Simulation summary

r2SCAN gives tetragonal Fe2LaGeP (space group I4mm) an average spin moment per Fe atom including induced moments of 2.33 μB.

r2SCAN+rVV10 shifted to the HSE06 gap gives LaInSe2 (space group R-3m) a computed absorption threshold measured from the band-gap energy of 0.76 eV, a direct absorption onset at α = 10 μm⁻¹ of 2.84 eV, a direct-transition absorption coefficient α(589 nm) of 0.00 per μm and a theoretical maximum power conversion efficiency of a 0.5 μm thick solar cell from direct absorption of 10.9 %.

r2SCAN gives trigonal CaHfP2O8 (space group P-3m1) a density of states effective mass for electrons of 0.71 m₀, a conduction band effective density of states Nc at room temperature of 1.5e+19 cm^-3, a CB1–CB2 separation of 0.88 eV, a mh* of 8.6 m₀, a mdh* of 8.3 m₀ and an effective density of states in the valence band at room temperature of 6e+20 cm^-3.

r2SCAN+U gives perovskite ScCeO3 a density of states effective mass for electrons of 30 m₀, a conduction band effective density of states Nc at room temperature of 4.1e+21 cm^-3, an E(next same-spin CB) − E(lowest CB) of 0.00 eV, a mdh* of 35 m₀, an effective density of states in the valence band at room temperature of 5.2e+21 cm^-3 and a VB1–VB2 splitting in the spin channel of the VBM of 0.00 eV.

r2SCAN with spin–orbit coupling gives Na5AuO2Se (space group P4/mmm) a valence-band spin-splitting energy of 0.00 meV, a coefficient α of the SOC-induced valence-band spin splitting of 0.00 eV Å, a conduction-band spin splitting Δc of 0.00 meV and a conduction-band spin-splitting coefficient α of 0.00 eV Å.

r2SCAN gives rhombohedral Sn4Au2Ni (space group R-3m) a main component Vzz of the EFG tensor at Ni of -1.86 ×10²¹ V/m², an electric field gradient asymmetry η at the nickel nucleus of 0.02, an abs(CQ) for Ni of 7.30 MHz and a frequency of the uppermost Ni NQR line of 3.65 MHz.

r2SCAN gives orthorhombic La3BO3N2 (space group Pnma) an electron occupation of the 2p subshell per oxygen atom of 4.7, an O 2p-band center vs. VBM (occupied states) of -2.84 eV, an electron occupation of the 2p subshell per nitrogen atom of 4.0 and a N 2p-band center vs. VBM (occupied states) of -1.92 eV.

r2SCAN gives hexagonal Al6YGd (space group P-6m2) a resistivity–mean free path product along the worst axis of 37.4 ×10⁻¹⁶ Ω m².

r2SCAN predicts that cubic Pr3Sb5O12 (space group I-43m) has a Pugh's ductility index (B/G) of 1.50, a longitudinal wave velocity of 4.43 km/s, a transverse acoustic velocity of 2.63 km/s, a vm of 2.91 km/s, a characteristic Debye temperature Θ of 336 K and a minimum lattice contribution to the thermal conductivity of 0.81 W/(m K).

r2SCAN shifted to the HSE06 gap predicts that CsKNa2Li12Si4O16 (space group I4/m) has a n⊥c (λ = 589 nm) of 1.62 and a refractive index at 589 nm for light polarized along c of 1.61.

r2SCAN predicts that Ba4AmIr3O12 (space group C2/m) has a largest on-site spin moment (sphere-integrated) of 4.66 μB.

r2SCAN predicts that tetragonal Sn4Pd3MnSr2 (space group P-4m2) has an electron occupation of the 5p subshell per tin atom of 3.1 and a tin 5p band centre (filled states only, Fermi level at zero) of -2.57 eV.

r2SCAN gives La2MgNi4Si3 (space group P-4m2) an abs(CQ) for Mg of 6.28 MHz and a frequency of the uppermost Mg NQR line of 1.88 MHz.

r2SCAN predicts that monoclinic Pd2Ni2TiHf2As4 (space group Pm) has a volume per atom of 16.4 Å^3/atom.

r2SCAN gives triclinic ZnCa2BaF8 (space group P-1) a conduction-band effective mass of 0.61 m₀.

r2SCAN predicts that CrMnNiGa (space group F-43m) has a shortest Cr–Ga distance of 2.55 Å, a shortest Cr–Mn distance of 2.55 Å and a shortest Mn–Ni distance of 2.55 Å.

r2SCAN predicts that rhombohedral Ni8HfY3 (space group R3m) has a compression modulus of 142 GPa.

r2SCAN+rVV10 gives CuHTe (space group P-1) a λ_dip (reflectance) of 450 nm and a R_min at the reflectivity dip of 17 %.

Experiment gives WB2 (P63/mmc) a volume of 8.91 Å³/atom (diffraction). r2SCAN gives ω-WB2 a volume per atom of 9.1 Å^3/atom.

r2SCAN gives rhombohedral Cr6BaS8 (space group R-3) a ΘCW of -432 K.

r2SCAN predicts that tetragonal InZn3Pt4 (space group I4/mmm) has a volume per atom of 15.0 Å^3/atom.

r2SCAN gives rhombohedral Fe6MnCr (space group R-3m) a mean Bader basin volume V_Bader of Cr of 11.3 Å3, a mean Bader basin volume V_Bader of Mn of 11.4 Å3 and a mean Bader basin volume V_Bader of Fe of 12.3 Å3.

r2SCAN predicts that Pd2AgSe (space group Cmcm) has a shortest Pd–Se distance of 2.58 Å and a shortest Pd–Ag distance of 2.75 Å.

r2SCAN+rVV10 gives monoclinic EuRaBr4 (space group C2/c) a shortest Eu–Br distance of 3.10 Å and a shortest Ra–Br distance of 3.37 Å.

r2SCAN gives VW6Mo5 (space group Immm) a formation energy of -0.04 eV atom⁻¹.

r2SCAN predicts that NZP-type CaTi4P6O24 has an elastic stiffness constant C15 of -1.1 GPa.

r2SCAN gives orthorhombic AgY4S2 (space group Cmcm) a CIE 1976 lightness of 68, a colour parameter a* of -1, a b* of 5 and a colour coordinate C* (CIELAB) of 5.

r2SCAN predicts that trigonal CdO (space group P3m1) has an energy separation between the two highest valence bands of 0.00 eV.

r2SCAN+U+rVV10 predicts that trigonal VYRbCl6 (space group P-31c) has a magnetisation μ0M of 0.13 T.

r2SCAN+U gives eveite (Mn2AsO5H) a mean Bader basin volume V_Bader of Mn of 10.9 Å3, a mean Bader basin volume V_Bader of H of 3.0 Å3, a mean Bader basin volume V_Bader of As of 7.8 Å3 and a mean Bader basin volume V_Bader of O of 15.8 Å3.

r2SCAN predicts that tetragonal Ga4Pd3IrY2 (space group P-4m2) has an unscreened Drude ħω_p of 4.79 eV, a minimum principal-axis bare plasma energy ħω_p,min of 4.05 eV, a position of the lowest plasmon resonance of 13.83 eV, a plasmonic figure of merit −ε′/ε″ at 633 nm of 0.51, an absorptance averaged over the solar spectrum in the opaque limit of 36 % and a T_lum (film thickness 10 nm) of 34 %.

r2SCAN gives YGa3 (space group R-3m) a real permittivity ε′ at 633 nm of -14 and an ε2 at 633 nm of 36.